Simulation summary

Formula & Symmetry & Case & Theory & Remark & Result & measured \\
\hline
Hf2NiP(010) & P21/m, #11 & 5.3-Å-thick slab & MS0 & - & density of states within about 0.2 eV of the Fermi level 1.001 states/eV per atom & - \\
ReSSe3W & Pmn21, #31 & ultrathin sheet, 1L & r²SCAN+D3(BJ) & - & formation energy -0.4 eV per atom & - \\
CuGa4Pt3Y2 & C222, #21 & Hf_Y defect, 1-in-6 replacement & DFT (PBEsol) & - & lattice constant a 5.703 Å; lattice constant b 5.728 Å; lattice constant c 10.74 Å; mean distance from the doped site to its 16 nearest neighbours 3.211 Å; change in volume per atom -1.341 % & - \\
ordered In0.5Ga0.5Se & Pmn21, #31 & Pb_In defect, 25% Pb doping & DFT (PBEsol) & - & lattice constant a 3.996 Å; lattice constant b 4.305 Å; lattice constant c 10.95 Å; mean distance from the doped site to its 4 nearest neighbours 2.888 Å; change in volume per atom -0.683 % & - \\
B4YZr(11-20) & P6/mmm, #191 & 8.0-Å-thick slab & DFT (r2SCAN) & - & mean distance to the nearest neighbour 2.029 Å; distance between the film's outermost nuclei 6.972 Å; shortest distance between two atoms 1.669 Å & - \\
Co2CuTi2(100) & P4/mbm, #127 & 6.7-Å-thick slab & PET-OMat-S (machine-learned potential) & - & surface energy 2.0 J/m² & - \\
SrAu2ZnSn & I-4m2 & (100) surface, 6.6 Å film & HISS & doubtful & density of states within about 0.2 eV of the Fermi level 0.391 states/eV per atom & - \\
AgCd2GaS4 & Pmn21 & Ge substituting for S (site 1 of 3), 1 in 16 & evGW0@r²SCAN & doubtful & calculated widest gap near the Fermi level 1.132 eV & undoped AgCd2GaS4 (Pmn21): band gap 2.28 eV (single crystal, 297 K, optical absorption edge) \\